Calculated properties

- GaInSb$_3$Y in #12: GGA-PBEsol avg. NN distance at the Sb site (6 neighbors) 3.059 Å
- α-quartz germanium dioxide: rigid-ion Morse (force field) isotropic shear modulus μ (Hill approximation) 21.42 GPa, Hill Young's modulus E$_H$ 37.32 GPa, C$_{11}$ 49.61 GPa, C$_{12}$ -11.03 GPa, C$_{13}$ -6.17 GPa, C$_{33}$ 36.95 GPa; vs expt.: C11 68.1 GPa (single crystal, Brillouin scattering), C12 22 GPa (single crystal, Brillouin scattering), C13 32 GPa (single crystal, Brillouin scattering), C33 118.8 GPa (single crystal, Brillouin scattering); GeO2 (amorphous, vitreous): Young's modulus 43.3 GPa (298 K); GeO2 (tetragonal, P42/mnm): shear modulus 150 GPa